Computed values

SrAl2Si2 (I4/mmm) was studied in anisotropic Eliashberg theory in r2SCAN, where its T$_{c}$ (anisotropic Eliashberg, r2SCAN) equals 0.0 K. Experimentally, SrAl2Si2 (122 type) has a superconducting temperature of 4.6 K (synthesized at high pressure).

hexagonal Ca$_{3}$SbN (P6$_{3}$/mmc, #194) was studied in a learned potential, on a structure that the potential relaxed and DFT didn't, where its volume of the MLFF-optimized structure without DFT optimization equals 23.20 Å^3/atom, its MLFF formation energy E$_{form}$ of the MLFF-optimised structure without DFT re-optimisation equals -1.180 eV atom⁻¹ and its energy relative to competing phases from a machine-learning potential, on a geometry optimized with the potential but not with DFT equals 38 meV per atom. As measured, Ca3SbN (Pm-3m) has a volume of 22.87 Å³/atom (diffraction).

rhombohedral Li$_{7}$BaZn$_{2}$ (R3m, #160) was studied in DFT (r2SCAN), where its cell volume per atom equals 22.4 Å^3/atom.

Within hybrid DFT (HSE06), hexagonal lead iodide (P$\bar{6}$2m, #189) is found to have a calculated minimum direct band gap of 2.61 eV. Experimentally, PbI2 (2H, P-3m1) has a band gap of 2.55 eV (single crystal, 4.5 K, extrapolated from n = 2, 3 exciton lines, E perpendicular to c, exciton series limit).

rhombohedral Sc$_{2}$Cd$_{6}$SnC (R3m, #160) (wavelength: 532, thickness: 10) was studied in DFT (PBEsol), where its lowest plasma energy E$_{p}$ over electric-field directions equals 1.49 eV, its ratio of the second-largest to the largest principal plasma energy equals 1, its R(532 nm) equals 81 %, its quasi-static Q$_{LSPR}$ (−ε$_{1}$/ε$_{2}$) at 532 nm equals 1.42, its CIE 1976 lightness (L*) equals 91 and its CIELAB a* equals -3.

Within DFT (r2SCAN), tetragonal SrTiN$_{2}$ (P4/nmm, #129) is found to have a static dielectric constant κ of 25.1.

RbBa4Sb3O (I4/mcm) was studied in r2SCAN+rVV10, where its cell volume per atom equals 36.7 Å^3/atom.

Within r2SCAN+rVV10, Na5MgSnSb (Pmmn) is found to have a density of 2.81 g/cm3, an E$_{hull}$ (compound itself excluded from the hull) of 11 meV per atom and an energy of cohesion of 2.13 eV atom⁻¹.